First-principles data

Q: What does r2SCANh give for In16Zn7AgO32 (#215)?
A: The volume per atom is 12.7 Å³/atom.

Task: estimate the r2SCAN, for its lowest face result for MoScGe (#62).
Answer: γ_s 1.76 J m⁻² and electron work function 4.30 eV

Q: What does r2SCAN+rVV10 give for MoZrO4 (#13)?
A: The E_f is -2.83 eV/atom.

Task: estimate the a hydrogen-like model (on r2SCAN+rVV10's band mass) result for the point defect H(i) in In4CdAs4S (#160) (remark: a hydrogen-like estimate).
Answer: trap depth of the deepest defect level, relative to the nearest band edge 0.00 eV and defect donor level below the conduction band edge 0.00 eV

Task: estimate the HSE06 hybrid DFT result for Zn3HgO4 (#31).
Answer: volume per atom 13.2 Å³/atom

Task: estimate the r2SCAN meta-GGA result for Heusler AlZrCo2.
Answer: average energy of a set of vacancies 1.58 eV

Task: estimate the r2SCAN+rVV10 result for Zn2CaAs2 (#164).
Answer: elongation of the crystal's equilibrium form 1, equilibrium morphology flatness 1.03, area fraction of the dominant facet family in the Wulff shape 84 %, area-weighted mean surface energy from the Wulff construction 0.63 J m⁻², formation energy of a 5 nm nanoparticle -0.687 eV/atom and particle sphericity from the Wulff construction 0.84

Task: estimate the r2SCAN meta-GGA result for the (133) face of CuMg2 (#70).
Answer: workfunction 3.82 eV

Q: What does HSE06 hybrid DFT give for telluronevskite (Bi3TeSe2)?
A: The E_f is -0.28 eV/atom.

Q: What does HSE06 hybrid DFT give for alpha-gallium phosphate?
A: The theoretical direct band gap is 6.80 eV and the theoretical E_g (with SOC) is 6.70 eV.
Experiment gives it a band gap of 7.1 eV.

Q: What does r2SCAN meta-GGA give for HgY16Si31 (#42)?
A: The E_f is -0.55 eV/atom.

Q: What does r2SCAN meta-GGA give for CoV3Hf2 (#194)?
A: The rigidity modulus is 60 GPa and the Young's modulus of elasticity is 160 GPa.